Calculations on Mn3Pt12Ga (P4/mmm) with r²SCAN+rVV10 (remark: doubtful) yield a cell spin magnetic moment of 13.41 Bohr magnetons.
Calculations on a (110)-oriented surface of CrMn2Si (Fm-3m) (9.8 Å thick) with DFT-PBEsol (remark: doubtful) yield a surface energy γ of 2.93 J/m².
With MACE-MPA-0 (machine-learned potential), we obtain for Sb3As (R-3m) an enthalpy of formation of 0.01 eV/atom.
With DFT-PBEsol, we obtain for a neutral W vacancy (site 3 of 3) in TaW7 (R-3m) (32-atom cell) a density of states within about 0.4 eV of the Fermi energy of 0.488 states/eV per atom.
With DFT-r2SCAN, we obtain for substitutional niobium on the tin site in BaHgSnS4 (Ama2) (1 in every 4 substituted) a theoretical largest energy gap near the Fermi level of 1.153 eV and a theoretical E_LUMO − E_HOMO of 0.204 eV. Measurements on undoped BaHgSnS4 (Ama2) find a band gap of 2.77 eV (powder).
Calculations on Nb3Ru (P4/mmm) with SG4 yield a density of states within about 0.4 eV of the Fermi energy of 0.634 states/eV per atom.
Calculations on La2Pd3TiGe4 (C222) with DFT-PBEsol yield a density of states within about 0.4 eV of the Fermi energy of 0.503 states/eV per atom.
With DFT-PBEsol, we obtain for substitutional silicon on the phosphorus site in Fr4ZnP2 (R-3m) (1 in every 8 substituted) a cell spin magnetic moment of 1 Bohr magnetons and a highest spin moment of any atom of 0.209 Bohr magnetons.
Calculations on a (10-10)-oriented surface of Mn6Ge2P (P-62m) (5.5 Å thick) with DFT-PBEsol yield a density of states within about 0.2 eV of the Fermi energy of 0.952 states/eV per atom, a spin polarization near EF of 15.47 % and a highest spin moment of any atom of 2.844 Bohr magnetons.
Calculations on cotunnite-type MnF2 (Pnma) with MACE-MPA-0 (machine-learned potential) (remark: not the ground state) yield a cell volume per atom of 11.9 Å³ per atom. In the lab, MnF2 (P42/mnm) shows a volume of 13.10 Å³/atom (diffraction).
With DFT-PBEsol, we obtain for substitutional germanium on the arsenic site (site 2 of 3) in La2MnCo3As4 (P-4m2) (1 in every 16 substituted) (remark: not the ground state) an energy of substitution of 0.37 eV.
Calculations on ordered Bi2S0.5Se2.5 (Cm) with HSE06+D3 yield a mean separation ⟨d⟩ between selenium and its 3 closest neighbors of 2.925 Å.
With PET-OMat-S (machine-learned potential), we obtain for a (11-20)-oriented surface of Hf2Ni4ZnGa (P-3m1) (10.1 Å thick) a surface energy γ of 1.85 J/m².
With DFT-HSE06, we obtain for a (001)-oriented surface of Pd2AuCu2 (C2/m) (8.6 Å thick) a vacuum work function of 4.66 eV.
With DFT-PBEsol, we obtain for Y3ScAl2N6 (C2/m) a cell volume per atom of 12.1 Å³ per atom.
Calculations on a (101)-oriented surface of PbSnSe2 (P4/nmm) (8.0 Å thick) with DFT-PBEsol yield an EA of 3.61 eV.
With DFT-HSE06, we obtain for substitutional oxygen on the fluorine site in K5H4F (Immm) (1 in every 5 substituted) a unit-cell parameter a of 3.974 Å, a b lattice parameter of 5.606 Å, a cell parameter along the c axis of 19.79 Å, an avg. dopant–NN distance (6 neighbors) of 2.802 Å and a change in average atomic volume of 0.582 %.
Calculations on a neutral strontium vacancy defect in Sr2Pt3PdAl4 (P-4m2) (30-atom cell, μi = μi(pure element)) with DFT-r2SCAN yield a ΔEf of 3.21 eV.
With DFT-HSE06, we obtain for a (100)-oriented surface of YFe4As2 (P42/mnm) (10.7 Å thick) a theoretical bandgap energy of 0.00 eV.
With DFT-r2SCAN, we obtain for a (110)-oriented surface of Zr2CoGa (P21/m) (9.1 Å thick) a vacuum work function of 4.55 eV.
With DFT-r2SCAN, we obtain for a neutral H interstitial in NbMoCr2C2 (P4mm) (24-atom cell) a density of states within about 0.4 eV of the Fermi energy of 0.613 states/eV per atom.
Calculations on a 2D form of NiNb2S6 (C2/m) (layer count 2) with DFT-HSE06 yield a theoretical bandgap energy of 0.00 eV.
With DFT-r2SCAN, we obtain for neutral interstitial hafnium in La2HfO5 (C2/c) (cell size N_atoms = 48) (remark: doubtful: two programs disagree under PBEsol) a highest spin moment of any atom of 0.407 Bohr magnetons.
Calculations on substitutional sodium on the germanium site (site 2 of 3) in IrGe4 (P3121) (1 in every 24 substituted) with DFT-r2SCAN yield a unit-cell parameter a of 6.261 Å, a cell parameter along the c axis of 7.867 Å, an avg. dopant–NN distance (4 neighbors) of 2.849 Å and a change in average atomic volume of 1.708 %.